Computed values

- Al₃PSe₃ (Cm, No. 8): HSE06 volume per atom 23.6 Å^3/atom
- KTlBr₄ (I4₁/a, No. 88): PBE volume per atom 39.4 Å^3/atom
- CaGa₂ (Imma, No. 74): r2SCAN volume per atom 20.9 Å^3/atom
- zirconia (C2/m, No. 12): PBE volume per atom 15.1 Å^3/atom [observed: ZrO2 (P21/c): volume = 11.72 Å³/atom (diffraction)]
- cesium nickel chloride (P6₃/mmc, No. 194): r²SCAN+U volume per atom 27.1 Å^3/atom [observed: volume = 25.93 Å³/atom (100 K, diffraction)]
- Fe₂AlO₄ spinel: PBE volume per atom 10.4 Å^3/atom
- Ba₂Hg₂Te₃F₂ (I-4m2, No. 119): r2SCAN volume per atom 30.0 Å^3/atom
- Cs₂HgNiCl₆ (I4/mmm, No. 139): r²SCAN+rVV10 volume per atom 27.6 Å^3/atom